Computed values

Calculations on AlVO4 in F-43m with HSE06+BSE yield a ground-state direct-exciton binding energy of 2.836 eV and an optical gap (lowest bright exciton) of 2.784 eV.
Calculations on Ga2Al2As3Sb in No. 35 (+2% uniaxial deformation along [010]) with MACE-MPA-0 (machine-learned potential) yield a total energy per atom referenced to zero strain of 2.332 meV per atom and a uniaxial normal stress (compression negative) of 1.496 GPa.
With WC, we obtain for zinc-blende ZnTe a calculated band-gap energy of 1.16 eV. Experiment gives it a band gap of 2.25 eV (zinc blende).
Calculations on Lu2S2Te in No. 164 (in the La2S2Te lattice) with HSE06 yield a calculated band-gap energy of 2.34 eV.
Calculations on CuGa2AsSeS in No. 20 with GW (G₀W₀@r²SCAN) yield a calculated band-gap energy of 0.58 eV.
Calculations on Lu3CuO6 in No. 2 (+3% uniaxial deformation along [100]) with r2SCAN yield a volume of 12.3 Å³/atom.
With rVV10, we obtain for Ga4Al4TeSe7 in No. 156 (-2% uniaxial deformation along [11-20]) a softest optical mode frequency at q = 0 (negative if unstable) of 12.72 cm^-1.
Calculations on FeIr2Rh2 in Cm with SOGGA (remark: not the ground state) yield a total magnetic moment per atom of 0.54 μB/atom.
With PBEsol, we obtain for BaCu2O2 in No. 141 (6 GPa) a softest optical mode frequency at q = 0 (negative if unstable) of 35.74 cm^-1, a mean κ_lat (T = 300 K) of 2.075 W m-1 K-1, a lattice contribution to the thermal conductivity normal to the c axis at 300 K of 2.323 W m-1 K-1, a lattice thermal conductivity parallel to c (300 K) of 1.581 W m-1 K-1 and a direction-averaged lattice contribution to the thermal conductivity at 300 K with every element isotopically pure of 2.081 W m-1 K-1.
With r2SCAN, we obtain for KBa2SbO5 in Immm a static εr of 16.9.
With r2SCAN, we obtain for Mo2RuIr5Al4 in No. 139 a calculated band-gap energy of 0.00 eV.
With LDA, we obtain for InGa2AlO6 in R-3 a ΔEf of -2.39 eV per atom.
Calculations on BaSr3Ca2S6 in No. 8 with PBEsol yield a calculated band-gap energy of 2.13 eV.
Calculations on SrCaMgPSb in No. 36 with r2SCAN yield a volume of 28.7 Å³/atom.
With TM, we obtain for Ba3Mg3AsN2H3 in No. 146 a volume of 18.4 Å³/atom.
With r²SCAN-L, we obtain for TiPt3 in No. 139 a density of states within about 0.2 eV of the Fermi energy of 0.577 states/eV per atom and a mean carrier speed at the Fermi energy of 3.429 10⁵ m/s.
With PET-OMAD-S (machine-learned potential), we obtain for CsInS2 in R-3m a volume of 26.2 Å³/atom.
With SOGGA, we obtain for lanthanum vanadate in No. 50 a volume of 13.0 Å³/atom. When LaVO4 (P21/c) is measured, the volume is 13.91 Å³/atom (diffraction).
Calculations on manganese diboride in No. 194 with PBEsol yield a total magnetic moment per atom of 0.19 μB/atom. In the lab, MnB2 (AlB2 type, P6/mmm) shows a saturation moment per atom of 0.0833 μB (bulk magnetic measurements).
Calculations on CdSiS3 in No. 148 with rVV10 yield a C13 of 34.64 GPa, a C33 of 107.8 GPa, a C44 of 5.58 GPa and a Poisson's ratio νH in the Hill approximation of 0.384.
With PBEsol, we obtain for Sr3Sb2O8 in No. 166 (remark: doubtful) a harmonic average of the effective mass of holes over crystal directions of 2.351 m_0.
Calculations on GeSi9 in No. 160 with GFN1-xTB (tight binding) (remark: without LO-TO splitting) yield a maximum zone-center phonon frequency (no LO-TO splitting) of 443 cm^-1.
Calculations on Ir2Pt in I4/mmm with PBEsol yield a basal-plane resistivity scaling figure of merit (ρ0λ) of 4.007 10⁻¹⁶ Ω m² and an out-of-plane (c-axis) ρλ product of 5.168 10⁻¹⁶ Ω m².
With PET-OMat-S (machine-learned potential), we obtain for RbNaGa2Si2 in No. 99 a Hill shear modulus of 8.88 GPa, an E_Hill of 22.14 GPa, a C11 of 36.61 GPa, a C12 of 15.34 GPa, a C13 of 6.24 GPa and a C33 of 16.51 GPa.